{"formula": "TiO2", "sg": "P3221", "lab value": "TiO2 (P42/mnm): volume = 10.41 Å³/atom (diffraction)", "xc": "SevenNet-0+D3(BJ) (machine-learned potential)", "volume per atom [A^3/atom]": 16.8}